VCoB3 (Cmcm): calculated and measured properties

### Volume
| source | value | notes |
|---|---|---|
| r²SCAN+rVV10 | 7.67 Å³/atom | calculated |
| r²SCAN | 7.7 Å³/atom | calculated |
| GGA-PBE | 7.83 Å³/atom | calculated |
| GGA-PBEsol | 7.63 Å³/atom | calculated |
| lab | 7.95 Å³/atom | diffraction |